Computed values

tetragonal RhCo8 (I4/mmm) | MACE-MPA-0 (machine-learned potential) | elastic constant C44: 138.6 GPa | ν_H: 0.280 | longitudinal wave speed c_L in a polycrystal: 6.049 km s⁻¹ | aggregate shear-wave velocity V_S: 3.346 km s⁻¹ | elastic-constant Debye temperature T_D: 493.1 K
tetragonal ordered Si1.5Ge0.5C (P-4m2) | HSE06 hybrid DFT | mean density of states in a window of roughly ±0.4 eV centred on E_F: 0.126 states/eV per atom
orthorhombic Ag2AsS3 (Imm2) | DFT (PBEsol) (remark: doubtful) | mean density of states in a window of roughly ±0.2 eV centred on E_F: 0.406 states/eV per atom
monoclinic Ti3Zr2C2N3 (C2/m), Hf-for-Zr substitution (Hf_Zr), 16.7% Hf substitution | vdW-DF-C09 | mean density of states in a window of roughly ±0.4 eV centred on E_F: 0.319 states/eV per atom
tetragonal Hf3Zn2 (P4/mmm), (101) slab, t_film = 12.7 Å | HISS (remark: doubtful: it includes the strain energy of another functional's geometry) | surface formation energy: 2.08 J m-2
orthorhombic LiLaGe2 (Pnma) | HISS | mean density of states in a window of roughly ±0.4 eV centred on E_F: 0.196 states/eV per atom
cubic ordered In0.75Ga0.25Bi (P-43m), Sn-for-Ga substitution (Sn_Ga), 1 out of 4 | r2SCAN+SOC | mean density of states in a window of roughly ±0.4 eV centred on E_F: 0.366 states/eV per atom
LaSeF (P63/mmc), (11-20) surface, 4.2 Å film | DFT (PBEsol) | electron affinity: 4.04 eV
Ti2InN MAX phase, Cr-for-Ti substitution (Cr_Ti), 1 out of 16 | DFT (PBEsol) | lattice parameter a: 3.044 Å | length of lattice vector c: 13.85 Å | ⟨d_NN⟩ (dopant site, 3-fold coordination): 2.037 Å | relative change in volume per atom: -0.837 %
orthorhombic La2Al2Ge (Cmcm), (100) slab, t_film = 4.1 Å | DFT (PBEsol) (remark: doubtful: the cells may differ in a second way, such as a distortion that only some of them made, so their differences needn't come from the stated change) | E_vac − E_F: 3.13 eV
cubic MgO2 (Pa-3) | r2SCAN meta-GGA | lattice parameter a: 4.826 Å; vs experiment: MgO2 (Pa-3): a = 4.839 Å (nanostructure, powder XRD matched to a JCPDF card)
Ca3FeO4 (Pm-3m) | HSEsol | maximum local spin moment: 3.731 μ_B
rhombohedral Nb6C3N (R3), B-for-C substitution (B_C) (site 1 of 3), 1 out of 12 | HSE06 hybrid DFT | mean density of states in a window of roughly ±0.4 eV centred on E_F: 0.367 states/eV per atom
orthorhombic ScZr2Fe (Pnma) | AM05 (remark: doubtful: it includes the strain energy of another functional's geometry) | ΔH_f: -0.11 eV/atom
SrPd2P4, (100)-cut slab, film thickness ~10 Å, plane indexed on the ordered lattice, As replacing the outermost P atoms | DFT (PBEsol) (remark: doubtful) | E_vac − E_F: 4.33 eV
tetragonal V2Fe3NiZn6 (I4mm) | DFT (PBEsol) (remark: doubtful) | mean density of states in a window of roughly ±0.4 eV centred on E_F: 0.745 states/eV per atom | spin polarization P close to the Fermi level: -31.95 % | maximum local spin moment: 2.416 μ_B | mixing energy relative to VNi2Zn3 and VFe2Zn3 in the P4/mmm structure: 32.59 meV per atom
Ti4AlC2S (P-6m2), neutral Al vacancy, 32-atom cell | r2SCAN meta-GGA | mean density of states in a window of roughly ±0.4 eV centred on E_F: 0.418 states/eV per atom
orthorhombic Ti5Mo3N4 (Pmm2), neutral Ti self-interstitial (Ti_i), 24-atom supercell, referenced to the pure elements | DFT (PBEsol) | E_form: 4.19 eV
monoclinic ordered Sc0.875Ga0.125N (C2/m), neutral Sc vacancy defect (Vac_Sc) (site 4 of 4), 32-atom supercell, referenced to the pure elements | vdW-DF (remark: doubtful: it includes the strain energy of another functional's geometry) | E_form: 8.76 eV
Ca4PdAg (P4/mcc), (101) surface, 9.5 Å film | HISS | mean density of states in a window of roughly ±0.2 eV centred on E_F: 0.540 states/eV per atom
ScZrN2 (P4/mmm) | r2SCAN+SOC (remark: doubtful) | mean density of states in a window of roughly ±0.4 eV centred on E_F: 0.227 states/eV per atom
NbSiSe (P4/nmm), sheet, 1 layer | OFR2 (remark: doubtful: it includes the strain energy of another functional's geometry) | ΔH_f: -0.70 eV/atom
tetragonal Zr4TiZn (P4/mmm), (110) slab, t_film = 4.4 Å | r2SCAN meta-GGA | mean density of states in a window of roughly ±0.2 eV centred on E_F: 1.179 states/eV per atom
BaPdO3 (P63mc), (10-10) surface, 14.7 Å film | DFT-LDA (remark: doubtful: it includes the strain energy of another functional's geometry) | surface formation energy: 0.74 J m-2
hexagonal MgPbSSe (P-6m2), (11-20) slab, t_film = 10.0 Å | SCAN+rVV10 (remark: doubtful: it includes the strain energy of another functional's geometry) | surface formation energy: 0.57 J m-2
Fe2NiGa (I4/mmm), (100) surface, 3.5 Å film | r2SCAN meta-GGA | net magnetization: 1.58 μB/atom
MgZnIn2Si2N6 (P1) | DD-r2SCANH | theoretical VBM–CBM gap: 3.55 eV
monoclinic Ga6PAs5 (Pm), Sn-for-As substitution (Sn_As) (site 3 of 5), 1 out of 10 | GAM (remark: doubtful) | total magnetic moment per cell: 0.429 μ_B | maximum local spin moment: 0.094 μ_B
chalcopyrite MgGeP2, Bi-for-Mg substitution (Bi_Mg), 1 out of 10 | r2SCAN+D3(BJ)-ATM | ΔE_sub: 3.42 eV
trigonal MoN (P31c), Hf-for-Mo substitution (Hf_Mo) (site 1 of 2), 1 out of 24 | optB88-vdW | mean density of states in a window of roughly ±0.4 eV centred on E_F: 0.406 states/eV per atom
trigonal AuCu2Sn3 (P-3m1), (10-10) slab, t_film = 3.6 Å | HSE06 hybrid DFT | E_vac − E_F: 4.44 eV
Ta3V3Rh2 (R32), (10-10) surface, 10.0 Å film | r2SCAN+SOC (remark: doubtful: it includes the strain energy of another functional's geometry) | surface formation energy: 3.02 J m-2